Task: estimate the HSE03+SOC result for Al3Ga3InP7 (space group R3m).
Answer: theoretical lowest direct bandgap 1.968 eV and harmonic mean of the directional hole effective masses 0.392 m0

Task: estimate the HSE06+D3 result for C18H10Cl2O2S2 (space group P-1) (at 2 GPa).
Answer: theoretical lowest direct bandgap 1.952 eV
As measured, C18H10Cl2O2S2 (P-1) at ambient pressure has an optical gap of 2.08 eV (295 K, optical spectroscopy).